NiIrW2 (space group P4/mmm, no. 123) was studied in PBEsol (remark: without LO-TO splitting), where its highest zone-center phonon frequency equals 237 cm-1.

Within rVV10, 1T-SnSe2 (space group P-3m1) (+0.75% uniaxial strain along [1-100]) (remark: without LO-TO splitting) is found to have a highest zone-center phonon frequency of 220 cm-1.

Within r2SCAN, PbSnHf4As6 (space group I-42m, no. 121) ((100)-plane biaxial strain: +0.8%) (remark: without LO-TO splitting) is found to have a highest zone-center phonon frequency of 234 cm-1.

Within r2SCAN, CsRb2Bi (space group Fm-3m) (remark: without LO-TO splitting) is found to have a highest zone-center phonon frequency of 72 cm-1.

ZnO (space group P3m1, no. 156) was studied in PBEsol (remark: without LO-TO splitting), where its highest zone-center phonon frequency equals 539 cm-1. Experimentally, ZnO (P63mc) has a highest zone-centre phonon of 552 cm⁻¹ (the silent B1 mode, at 10 K, by inelastic neutron scattering, on a single crystal).

RuLaSi3 (space group I4mm, no. 107) was studied in PBEsol (remark: without LO-TO splitting), where its highest zone-center phonon frequency equals 392 cm-1.

Within PET-MAD-S 1.6+D3(BJ) (machine-learned potential), HgCd4Se2Te3 (space group R3m, no. 160) (remark: without LO-TO splitting) is found to have a highest zone-center phonon frequency of 183 cm-1.

NiPtCu2 (space group Pmmm, no. 47) was studied in PBEsol (remark: without LO-TO splitting), where its highest zone-center phonon frequency equals 258 cm-1.

Within MACE-MPA-0 (machine-learned potential), GaCa3O (space group Pm-3m, no. 221) ((001)-plane biaxial strain: -1.6%) (remark: without LO-TO splitting) is found to have a highest zone-center phonon frequency of 293 cm-1.

Within PET-MAD-S 1.6+D3(BJ) (machine-learned potential), CO2 (space group P42/mnm, no. 136) (at a pressure of 6 GPa) (remark: without LO-TO splitting) is found to have a highest zone-center phonon frequency of 2317 cm-1. In experiments on CO2 (alpha-CO2 (cubic), Pa-3), the highest zone-centre phonon is 2344 cm⁻¹ (film, 65 K, infrared transmission spectroscopy).

Within r2SCAN, Li4Cl3Br (space group Pm-3m) (+2.4% biaxial strain in the (001) plane, other dimensions held) (remark: without LO-TO splitting) is found to have a highest zone-center phonon frequency of 294 cm-1.

ZnCo3 (space group P-6m2, no. 187) was studied in PBEsol (remark: without LO-TO splitting), where its highest zone-center phonon frequency equals 318 cm-1.

VCdCu2S2Se2 (space group Fmm2, no. 42) (lattice parameters set to Cu2CdSnS2Se2 values) was studied in PBEsol (remark: without LO-TO splitting), where its highest zone-center phonon frequency equals 362 cm-1.

Within EAM (force field), AlTi5 (space group P-6m2) (at 10 GPa) (remark: without LO-TO splitting) is found to have a highest zone-center phonon frequency of 339 cm-1.

AuPtNb2 (space group Cmmm, no. 65) was studied in MACE-MPA-0 (machine-learned potential) (remark: without LO-TO splitting), where its highest zone-center phonon frequency equals 204 cm-1.

PoCl (space group C2/m, no. 12) ((001)-plane biaxial strain: +1.5%) was studied in rVV10 (remark: without LO-TO splitting), where its highest zone-center phonon frequency equals 208 cm-1.

Within PBEsol, InB4NAs4 (space group R3m, no. 160) ((10-10)-plane biaxial strain: +1.2%) (remark: without LO-TO splitting) is found to have a highest zone-center phonon frequency of 911 cm-1.

TaNiAl (space group Imma) was studied in PBEsol (remark: without LO-TO splitting), where its highest zone-center phonon frequency equals 531 cm-1.

Within r2SCAN, AgLaPbSeTe2 (space group Cmcm, no. 63) (remark: without LO-TO splitting) is found to have a highest zone-center phonon frequency of 147 cm-1.

Al2GeTe (space group I-42d) was studied in LDA (remark: without LO-TO splitting), where its highest zone-center phonon frequency equals 389 cm-1.

In4AsP3 (space group Pm-3m, no. 221) was studied in r2SCAN (remark: without LO-TO splitting), where its highest zone-center phonon frequency equals 246 cm-1.

NiCo4 (space group Immm, no. 71) (biaxially strained by +2.4% in the (100) plane, cell otherwise fixed) was studied in PBEsol (remark: without LO-TO splitting), where its highest zone-center phonon frequency equals 229 cm-1.

AlInSbBi (space group Pmm2, no. 25) (biaxially strained by -2.4% in the (010) plane, cell otherwise fixed) was studied in r2SCAN (remark: without LO-TO splitting), where its highest zone-center phonon frequency equals 311 cm-1.

Within PBEsol, Sn2CaBaTe4 (space group P2/m, no. 10) (remark: without LO-TO splitting) is found to have a highest zone-center phonon frequency of 157 cm-1.